First-principles data

compound; space group; system; experiment; method; theoretical band-gap energy [eV]
orthorhombic CoTe2(010) surface; No. 58; thickness t = 9.4 Å; bulk CoTe2 (Pnnm): band gap = 0 eV (a metal, no gap); PBE; 0.00
La3Ga(111) surface; No. 221; thickness t = 11.4 Å; bulk La3Ga (Cu3Au type, Pm-3m): band gap = 0 eV (a metal, no gap); PBE; 0.00